We ran DFT-HSE06 on Ca3MgSi2O8 (space group C2/c) and found that its calculated smallest valence-to-conduction band separation at the same k-point is 6.83 eV and its calculated band gap including spin-orbit coupling is 6.76 eV.

When PbFeBr5 (space group C2/c) is calculated with r²SCAN+U+rVV10, the calculated smallest valence-to-conduction band separation at the same k-point is 1.20 eV and the calculated band gap including spin-orbit coupling is 1.06 eV.

We ran GW (G0W0 from r²SCAN) on two-layer pseudowollastonite (CaSiO3) (space group C2/c) and found that its calculated smallest valence-to-conduction band separation at the same k-point is 7.99 eV, its QP renormalization factor Z_VBM is 0.80 and its quasiparticle weight at the conduction band minimum is 0.87.

Experiment gives NiGa2O4 (alloy, Fd-3m) a band gap of 3.8 eV (film, spectroscopic ellipsometry). We ran DFT-HSE06 on inverse spinel NiGa2O4 (space group Imma) and found that its calculated smallest valence-to-conduction band separation at the same k-point is 3.12 eV.

We ran r²SCAN+U+rVV10 on Tl3CaMn2Cl9 (space group P-3m1) and found that its calculated smallest valence-to-conduction band separation at the same k-point is 4.05 eV and its calculated band gap including spin-orbit coupling is 3.66 eV.

When AgCrSnS3 (space group Cmcm) is calculated with DFT-HSE06, the calculated smallest valence-to-conduction band separation at the same k-point is 1.38 eV and the calculated band gap including spin-orbit coupling is 1.01 eV.

We ran DFT-HSE06 on RbKPuF6 (space group P-31c) and found that its calculated smallest valence-to-conduction band separation at the same k-point is 4.00 eV.

We ran r²SCAN+rVV10 on FrRb2Sb (space group Fm-3m) and found that its calculated smallest valence-to-conduction band separation at the same k-point is 1.25 eV, its calculated band gap including spin-orbit coupling is 0.99 eV and its calculated direct band gap with SOC is 1.08 eV.

We ran DFT-HSE06 on LiCo2F6 (space group P42nm) and found that its calculated smallest valence-to-conduction band separation at the same k-point is 1.97 eV.

When C13H14N4O5 (space group P-1) is calculated with DFT-HSE06, the calculated smallest valence-to-conduction band separation at the same k-point is 2.97 eV and the calculated band gap including spin-orbit coupling is 2.96 eV.

As measured, Sr3AlSb3 (Cmce) has a band gap of 0.7 eV. When Sr3AlSb3 (space group Pnma) is calculated with r²SCAN+rVV10, the calculated smallest valence-to-conduction band separation at the same k-point is 0.54 eV and the calculated band gap including spin-orbit coupling is 0.40 eV.

We ran DFT-HSE06 on GdSeF (space group P4/nmm) and found that its calculated smallest valence-to-conduction band separation at the same k-point is 1.82 eV.